formula & space group & case & functional & remark & calculated band gap [eV] & observed \\
\hline
Nb1 V1 W2 & F-43m, no. 216 & - & WC & - & 0.0 & - \\
Mg2 Pt1 & Fm-3m, no. 225 & - & MS-PBEl & - & 0.0 & - \\
CsRbH2S2 & Pm & -0.75% biaxial strain in the (100) plane & r²SCAN & - & 3.6 & - \\
In6 P5 Sb1 & C222, no. 21 & at the lattice parameters of In$_{6}$P$_{5}$As & r²SCAN & - & 0.8 & In6 P5 Sb1 (alloy, F-43m): band gap 1.03 eV (film, 10 K, fit to optical absorption spectrum) \\
Cu1 Mg1 Pt1 Sc1 & P4mm, no. 99 & - & HSE06 & - & 0.0 & - \\
BiTeF & P63mc & - & r²SCAN & - & 1.5 & - \\
4H-silicon carbide & - & -3.6% biaxial strain in (0001), no Poisson relaxation & DD-RSH-CAM & - & 3.1 & unstrained SiC (4H, P63mc): band gap 3.3 eV (approximate) \\
sphalerite zinc telluride & - & uniaxially strained by -1.2% along [110] & RS-DDH & - & 2.0 & unstrained ZnTe (cubic, F-43m): band gap 2.26 eV (300 K) \\
FePtNi2N & P4/mmm & - & HSE06 & not the ground state & 0.0 & - \\
Al4 Ga1 In1 P2 Sb4 & Cm, no. 8 & - & HSE06 & - & 1.4 & - \\
HgZn3Se2Te2 & R3m & - & HSE06 & - & 0.5 & - \\
Br4 Cd1 Na2 & Cmmm, no. 65 & - & r2SCAN+D4 & - & 3.8 & - \\
K2Na2HgAs2 & R-3m & - & DD-r2SCANH & - & 1.9 & - \\
CaAl2Te4 & I422 & - & rSCAN & - & 1.7 & - \\
Bi1 Ca4 I1 S1 Se1 & I-4m2, no. 119 & - & LDA & - & 0.9 & - \\
In3GaAl2As6 & P-4m2 & - & GW (G₀W₀@PBEsol) & - & 1.0 & - \\
Ga4P3As & P3m1 & - & r²SCAN & - & 1.4 & GaP0.75As0.25 (alloy, F-43m): band gap 2.12 eV (300 K, indirect, single-crystal epitaxial film, optical measurement) \\
Pd8 Te1 & I4/mmm, no. 139 & uniaxially strained by +2% along [001] & HSE06 & - & 0.0 & - \\
Ag1 B1 Ti1 & Cmcm, no. 63 & +1.2% (100) biaxial strain & AM05 & - & 0.0 & - \\
Ca4 N4 Ru1 & P-1, no. 2 & - & AM05 & - & 0.0 & - \\
BeLiVO4 & I-4 & - & HSE06 & - & 5.3 & - \\
ordered Hf$_{0.5}$Ti$_{0.5}$Te$_{2}$ & P2/m, no. 10 & P = 4.5 GPa & HISS+SOC & - & 0.0 & - \\
Ga1 In1 S1 Te1 & P-3m1, no. 164 & -0.5% (0001) biaxial strain & HSE06+D3(BJ) & - & 0.5 & - \\
Sc2NbVSi2 & P-4m2 & - & HSE06 & - & 0.0 & - \\